{"formula": "delafossite CuInO2", "sg": "R-3m", "xc": "DFT-PBEsol", "lattice parameter a [angstrom]": 3.297, "c-axis length [angstrom]": 17.27, "crystallographic density D_x [g/cm^3]": 6.447, "mean NN distance [angstrom]": 1.911, "experiment": "a = 3.29, c = 17.39 Å (3-layer polytype, powder)"}
{"formula": "ordered ZnS0.5Te0.5", "sg": "P3m1", "case": "at 0.5 GPa", "xc": "DFT-PBEsol", "remark": "doubtful: the gap is so narrow that the bands may be inverted", "orientationally averaged effective hole mass (harmonic average) [m0]": 0.222}
{"formula": "AlGaInP3", "sg": "P3m1", "xc": "PET-OMAD-S+D3(BJ) (machine-learned potential)", "bulk modulus B [GPa]": 79}
{"formula": "ordered Na0.25Li0.75F", "sg": "Pm-3m", "xc": "PBE+D4", "remark": "doubtful: it includes the strain energy of another functional's geometry", "mixing energy relative to LiF and NaF in the Fm-3m structure [meV/atom]": 73.50}
{"formula": "BGaPSb", "sg": "P3m1", "case": "+2% biaxial strain in the (0001) plane", "xc": "DFT-PBEsol", "effective mass of electrons [m0]": 0.27}
{"formula": "BN", "sg": "Fmm2", "case": "at 4 GPa", "xc": "rev-vdW-DF2", "lattice parameter a [angstrom]": 2.507, "length of lattice vector b [angstrom]": 6.115, "c-axis length [angstrom]": 4.329, "crystallographic density D_x [g/cm^3]": 2.484, "mean NN distance [angstrom]": 1.445, "smallest first-neighbour distance of boron [angstrom]": 1.445, "experiment": "BN (hexagonal B12) at ambient pressure: density = 2.25 g/cm³ (X-ray density)"}
{"formula": "K2HCl", "sg": "P4/mmm", "xc": "DFT-PBEsol", "calculated bandgap energy [eV]": 3.54}
{"formula": "Cu2InSn", "sg": "P-6m2", "xc": "DFT (r2SCAN)", "N(E) within ~0.2 eV of E_F [states/eV per atom]": 0.319, "mean Fermi velocity ⟨v_F⟩ [10⁵ m/s]": 11.22}
{"formula": "AgAlCuIr", "sg": "P3m1", "xc": "DFT (r2SCAN)", "atomic volume [Å³/atom]": 14.4}
{"formula": "wurtzite CdSe", "sg": "P6_3mc", "case": "at 2 GPa", "xc": "rSCAN", "orientationally averaged effective hole mass (harmonic average) [m0]": 0.268, "experiment": "CdSe (P63mc) at ambient pressure: hole mass = 0.6 m_e"}
{"formula": "RhRu3", "sg": "P-6m2", "xc": "DFT-PBEsol", "Θ_D (elastic) [K]": 537.9}
{"formula": "Al3Ti", "sg": "P4/mmm", "xc": "DFT-PBEsol", "N(E) within ~0.2 eV of E_F [states/eV per atom]": 0.751, "free-carrier plasma energy averaged over all directions [eV]": 5.162, "in-plane Drude plasma frequency [eV]": 5.107, "ω_p ∥ c [eV]": 5.270, "bulk resistivity × MFP, directional mean [10⁻¹⁶ Ω m²]": 9.666, "resistivity–mean free path product in the basal plane [10⁻¹⁶ Ω m²]": 9.791}
{"formula": "wurtzite BP", "case": "+2.4% biaxial strain in the (11-20) plane", "xc": "DFT-PBEsol", "out-of-plane strain ε_⊥ for the (11-20) orientation [%]": -0.452}
{"formula": "CoNiSn2", "sg": "P4/mmm", "xc": "DFT (r2SCAN)", "minimum optical phonon frequency ω_min at the Γ point (imaginary modes negative) [cm-1]": 70.57}
{"formula": "CuRuTa2", "sg": "P4mm", "xc": "PET-OMAD-S (machine-learned potential)", "minimum optical phonon frequency ω_min at the Γ point (imaginary modes negative) [cm-1]": 128.1}
{"formula": "niccolite (AsNi)", "case": "at 10 GPa", "xc": "DFT-PBEsol", "remark": "without LO-TO splitting", "highest Γ-point phonon frequency [cm-1]": 333}